MnCoSb (Fm-3m): calculated and measured properties

Net moment: experiment: 1.333 μB (saturation moment per atom, magnetization); 1.27 μB (saturation moment per atom, Fm-3m superstructure of C1b, stoichiometric bulk sample) | calculated: r2SCAN 1.223 μB/atom
Lattice constant a: experiment: 11.73 Å (cubic Co2MnSb/MnSb superstructure with doubled cell, powder, X-ray diffraction) | calculated: r2SCAN 11.67 Å; PBEsol 11.38 Å